Q: What does r²SCAN give for Ca6VSO7 [F-43m, #216]?
A: The lattice constant a is 9.696 Å, the density is 3.174 g/cm³ and the mean distance to the nearest neighbour is 2.188 Å.

Q: What does EAM (force field) give for TaWMo2Co12 [P-6m2, #187] (ε_biax = +2% in the (0001) plane)?
A: The energy relative to the unstrained cell is 9.870 meV/atom and the mean in-plane stress, positive in tension is 6.194 GPa.

Task: estimate the GW (G₀W₀@r²SCAN) result for Ge3Si3N8 [R3, #146] (uniaxial strain ε = +1.5% along [0001]).
Answer: calculated band gap 4.98 eV

Task: estimate the MACE-MPA-0 (machine-learned potential) result for HfZrNiCo [F-43m].
Answer: shear modulus (Hill average) 36.02 GPa, Young's modulus (Hill average) 99.40 GPa, elastic constant C11 190.3 GPa, elastic constant C12 111.7 GPa, elastic constant C44 33.98 GPa and Poisson's ratio (Hill average) 0.380

Task: estimate the DD-r²SCANH result for C5H5ClIN [P21/m, #11].
Answer: calculated smallest direct gap 4.381 eV

Task: estimate the r²SCAN+D3(BJ) result for As10Te3 [R-3m, #166].
Answer: volume 23.8 Å³/atom

Q: What does GGA-PBEsol give for ZnIn2SnO6 [R3]?
A: The mean electron effective mass is 0.17 m_e.

Q: What does PET-OMat-S (machine-learned potential) give for LaLu3As4 [Cmmm]?
A: The formation energy is -1.45 eV/atom.

Task: estimate the SevenNet-l3i5 (machine-learned potential) result for Sc3As2Se [P-3m1, #164].
Answer: formation energy -1.48 eV/atom

Task: estimate the DFT-LDA result for GaO [P41212, #92].
Answer: calculated smallest direct gap 3.704 eV

Q: What does v2-sregTM give for TaCo2In [P4/mmm, #123]?
A: The net magnetic moment is 0.51 μB/atom.

Q: What does DFT-LDA give for TiMoMgC [P63mc]?
A: The density of states within about 0.2 eV of the Fermi level is 0.669 states/eV per atom.

Task: estimate the rev-vdW-DF2 result for ZrV3S5Te3 [P3m1, #156] (remark: doubtful).
Answer: formation energy -0.82 eV/atom

Q: What does GGA-PBEsol give for Zr4NO [I41md, #109]?
A: The volume is 15.7 Å³/atom.

Q: What does WC give for Ni2W2Si3Ge [P4mm, #99]?
A: The density of states within about 0.2 eV of the Fermi level is 0.766 states/eV per atom.

Task: estimate the MVS result for MnCo [Pm-3m, #221].
Answer: density of states within about 0.2 eV of the Fermi level 1.131 states/eV per atom, mean Fermi velocity 2.876 10⁵ m/s, spin polarisation near the Fermi level -24.44 % and largest spin moment on one atom 3.308 μB

As measured, LaPd3 (Pm-3m) has a volume of 18.89 Å³/atom (diffraction).
Q: What does HSE give for L12 LaPd3 [Pm-3m, #221]?
A: The volume is 18.5 Å³/atom.

Q: What does PET-MAD-S 1.6 (machine-learned potential) give for CaYAu2Sn2 [P-3m1, #164]?
A: The bulk modulus is 58 GPa.

Task: estimate the r²SCAN+rVV10 result for La2CoPtC [P4/mmm, #123].
Answer: volume 20.0 Å³/atom

Q: What does MACE-MPA-0 (machine-learned potential) give for Cu5Al4 [I4/mmm, #139] (uniaxial strain ε = -2% along [100])?
A: The volume is 13.2 Å³/atom.

As measured, unstrained Ag2CO3 (P21/m) has a volume of 12.57 Å³/atom (diffraction).
Q: What does PET-MAD-S 1.6 (machine-learned potential) give for monoclinic Ag2CO3 (uniaxial strain ε = -1.5% along [100])?
A: The volume is 12.4 Å³/atom.

Task: estimate the r²SCAN result for Ta7W [Cmmm, #65] (uniaxial strain ε = +1% along [100]).
Answer: volume 17.8 Å³/atom

Q: What does vdW-DF-cx give for MgMn2PbO6 [R3, #146]?
A: The net magnetic moment is 0.60 μB/atom.

Task: estimate the r²SCAN+D3(BJ) result for hcp Kr [P63/mmc, #194].
Answer: volume 46.2 Å³/atom

Task: estimate the optB88-vdW result for In5PAs4 [Imm2].
Answer: lowest optical phonon at the zone centre (negative if imaginary) 34.57 cm⁻¹

Task: estimate the r²SCAN result for Fe2PdAlC [P4/mmm, #123] (remark: doubtful; without LO-TO splitting).
Answer: highest zone-center phonon frequency 692 cm-1

Q: What does GGA-PBEsol give for HgReF6 [R-3, #148]?
A: The formation energy is -1.84 eV/atom.

Task: estimate the SevenNet-l3i5 (machine-learned potential) result for In2BSbAs2 [Imm2, #44].
Answer: shear modulus (Hill average) 14.56 GPa, Young's modulus (Hill average) 39.72 GPa, Poisson's ratio (Hill average) 0.363, Vickers hardness (empirical estimate) 2.199 GPa, longitudinal speed of sound in a polycrystal 3.513 km/s and transverse speed of sound in a polycrystal 1.627 km/s

Q: What does GGA-PBEsol give for Ge2Si2C [Imm2]?
A: The formation energy is 0.38 eV/atom.

Q: What does HSE give for Sr4SSe3 [Cmmm]?
A: The calculated band gap is 3.15 eV.

Task: estimate the HSE result for Mn2Fe5Pd [Imm2, #44] (remark: not the ground state).
Answer: spin polarisation near the Fermi level -43.44 % and largest spin moment on one atom 3.134 μB

Q: What does r²SCAN give for Sc3Hf2ZrRu3Ir3 [Imm2, #44] (ε_biax = -1.5% in the (010) plane)?
A: The volume is 16.5 Å³/atom.